[HSE06] monoclinic Pb7O4(BO3)Br3 (space group No. 15): volume per atom = 22.0 A^3/atom; vs experiment: volume 21.17 Å³/atom (293 K, diffraction)
[B3LYP] CsB3O5 (space group P212121): volume per atom = 14.5 A^3/atom; vs experiment: volume 13.35 Å³/atom (diffraction)
[PBEsol] cubic Laves phase LaRh2: volume per atom = 18.1 A^3/atom; vs experiment: volume 18.63 Å³/atom (diffraction)
[PBEsol] BeAl6O10 (space group P21/c): volume per atom = 8.7 A^3/atom
[LAK] AlB2-type vanadium diboride (space group No. 191): volume per atom = 7.9 A^3/atom; vs experiment: volume 7.93 Å³/atom (295 K, diffraction)
[vdW-DF3-opt2] Ba2BiInSe5 (space group Cmc21): volume per atom = 30.2 A^3/atom; vs experiment: volume 30.29 Å³/atom (293 K, diffraction)
[MACE-MPA-0 (a learned potential that was trained on PBE), at its own relaxed structure and not DFT's] C15 ZrCo2 (space group Fd-3m): volume per atom = 13.9 A^3/atom; vs experiment: volume 13.89 Å³/atom (diffraction)
[revPBE+D3] orthorhombic SrMgSnSe4 (space group No. 43): volume per atom = 27.7 A^3/atom; vs experiment: volume 28.47 Å³/atom (293 K, diffraction)
[revTPSS] trigonal Cu3Mg(OH)6Cl2 (space group No. 164): volume per atom = 10.8 A^3/atom; vs experiment: volume 10.88 Å³/atom (293 K, diffraction)
[rev-vdW-DF2] monoclinic LaSbS2Br2 (space group No. 14): volume per atom = 27.9 A^3/atom; vs experiment: volume 28.48 Å³/atom (diffraction)
[vdW-DF2] monoclinic germanium phosphide: volume per atom = 24.6 A^3/atom; vs experiment: volume 20.75 Å³/atom (90 K, diffraction)
[optB88-vdW] monoclinic Ba2CuTeO6 (space group No. 12): volume per atom = 14.6 A^3/atom; vs experiment: Ba2CuTeO6 (I4/m): volume 13.50 Å³/atom (diffraction)
[PBE] Be4B (space group P4/nmm): volume per atom = 7.8 A^3/atom; vs experiment: volume 8.00 Å³/atom (diffraction)
[r2SCANh] zinc-blende silver iodide: volume per atom = 35.8 A^3/atom; vs experiment: volume 34.31 Å³/atom (diffraction)
[r2SCAN+D3] cubic aluminum nitride (space group No. 216): volume per atom = 10.3 A^3/atom; vs experiment: AlN (P63mc): volume 10.43 Å³/atom (diffraction)
[r2SCAN+D4] orthorhombic barium zinc fluoride (space group No. 36): volume per atom = 14.7 A^3/atom; vs experiment: volume 14.83 Å³/atom (150 K, diffraction)
[r2SCAN0] orthorhombic YNiSi3 (space group No. 65): volume per atom = 16.0 A^3/atom; vs experiment: YNiSi3 (Amm2): volume 16.59 Å³/atom (diffraction)
[PBE] SrMgF4 (space group P21): volume per atom = 13.9 A^3/atom; vs experiment: volume 13.31 Å³/atom (298 K, diffraction)
[r2SCAN+D4] trigonal Mn2ZnAs2 (space group No. 164): volume per atom = 19.5 A^3/atom; vs experiment: volume 19.13 Å³/atom (diffraction)
[HSE06] Rh2Si (space group Pnma): volume per atom = 12.9 A^3/atom
[r2SCAN+D4] tetragonal gold(I) iodide (space group No. 138): volume per atom = 32.8 A^3/atom; vs experiment: volume 32.48 Å³/atom (diffraction)
[B3LYP] orthorhombic Cs2HgSn3Se8 (space group No. 19) (remark: it relaxed far from the starting structure): volume per atom = 42.0 A^3/atom; vs experiment: volume 33.20 Å³/atom (293 K, diffraction)
[PBE+D3] defect chalcopyrite HgGa2S4 (space group I-4): volume per atom = 22.4 A^3/atom; vs experiment: volume 22.21 Å³/atom (diffraction)
[PBE] monoclinic tungsten tetrachloride (space group No. 12): volume per atom = 29.5 A^3/atom